Crystal & Space group & Case & Functional & Volume per atom [Å³/atom] & experimental value \\
\hline
CuAu-ordered Ga$_2$AsP & - & - & r2SCAN+D3(BJ) & 21.4 & - \\
hcp Cd & P63/mmc & +0.75% biaxial strain in the (10-10) plane & DFT (r2SCAN) & 22.0 & unstrained Cd (P63/mmc): volume 21.59 Å³/atom (diffraction) \\